{"compound": "Ti3C2As", "space_group": "P63/mmc", "system": "-1% (10-10) biaxial strain", "method": "HSE06 hybrid DFT", "DOS near E_F (about ±0.4 eV) [states/eV per atom]": 0.333, "strain-induced change in total energy [meV/atom]": 1.818, "average in-plane stress (σ_xx + σ_yy)/2 (tensile > 0) [GPa]": -2.954}
{"compound": "WNbZr2S8", "space_group": "Imm2", "method": "HSE06+D3(BJ)", "DOS near E_F (about ±0.4 eV) [states/eV per atom]": 0.158}
{"compound": "Ag2SrBaPSb", "space_group": "Imm2", "method": "optPBE-vdW", "DOS near E_F (about ±0.4 eV) [states/eV per atom]": 0.143}
{"compound": "Bi8PtZnRh2", "space_group": "I4/mmm", "method": "DFT (PBEsol)", "average volume per atom [A^3/atom]": 25}
{"compound": "Zr3S2Se2Te2", "space_group": "P-3m1", "method": "DFT-LDA", "DOS near E_F (about ±0.2 eV) [states/eV per atom]": 0.231}
{"compound": "Cd3Mg3Se2Te4", "space_group": "P3m1", "method": "MACE-MPA-0 (machine-learned potential)", "Voigt–Reuss–Hill shear modulus [GPa]": 12.26, "Young's modulus (Voigt–Reuss–Hill average) [GPa]": 33.00, "C11 [GPa]": 53.62, "C12 [GPa]": 29.70, "C13 [GPa]": 23.89, "C33 [GPa]": 57.80}
{"compound": "Xe", "space_group": "P63/mmc", "experimental value": "Xe (P63/mmc): a = 4.34 Å (film, 26 K); Xe (fcc, Fm-3m): density = 3.78 g/cm³", "method": "HSE06+D3", "unit-cell parameter a [angstrom]": 4.671, "lattice parameter c [angstrom]": 7.636, "mass per unit volume [g cm⁻³]": 3.022, "mean distance to the closest neighbouring atom [angstrom]": 4.671, "distance from xenon to the closest atom in its first coordination shell [angstrom]": 4.671, "largest Xe–ligand distance in the first coordination shell [angstrom]": 4.674}
{"compound": "SnPb2S3", "space_group": "Amm2", "system": "under uniaxial strain of -1.5% in the [001] direction", "method": "PBEsol0", "calculated bandgap [eV]": 1.7}
{"compound": "AgNb", "space_group": "P4/nmm", "method": "HSE06 hybrid DFT", "remark": "doubtful: it includes the strain energy of another functional's geometry", "formation enthalpy [eV atom⁻¹]": 0.3}
{"compound": "Mo3ZrS5Te3", "space_group": "P3m1", "method": "r2SCAN+D3(BJ)", "formation enthalpy [eV atom⁻¹]": -0.8}
{"compound": "BiNSe2F6", "space_group": "Cmmm", "method": "r2SCAN+D3(BJ)", "formation enthalpy [eV atom⁻¹]": -1.2}
{"compound": "VHf3N", "space_group": "C2/m", "method": "PET-OMAD-S (machine-learned potential)", "average volume per atom [A^3/atom]": 17}
{"compound": "CuPt-ordered InAs0.5Sb0.5", "space_group": "R3m", "method": "r2SCAN meta-GGA", "DOS near E_F (about ±0.2 eV) [states/eV per atom]": 0.027}
{"compound": "Cu2Pt9Fe", "space_group": "P4/mmm", "method": "r2SCAN meta-GGA", "calculated bandgap [eV]": 0.0}
{"compound": "B2 RuTa", "space_group": "Pm-3m", "system": "pressure: 4.5 GPa", "experimental value": "RuTa (L1_0, P4/mmm) at ambient pressure: density = 14.83 g/cm³; RuTa (Pm-3m) at ambient pressure: a = 3.187 Å (diffraction)", "method": "r2SCAN meta-GGA", "unit-cell parameter a [angstrom]": 3.142, "mass per unit volume [g cm⁻³]": 15.10, "mean distance to the closest neighbouring atom [angstrom]": 2.721, "distance from tantalum to the closest atom in its first coordination shell [angstrom]": 2.721, "largest Ta–ligand distance in the first coordination shell [angstrom]": 2.721, "volume strain ε_V [%]": -1.609}
{"compound": "Ni2WTiSi4", "space_group": "P2/m", "method": "DFT (PBEsol)", "DOS near E_F (about ±0.2 eV) [states/eV per atom]": 0.452}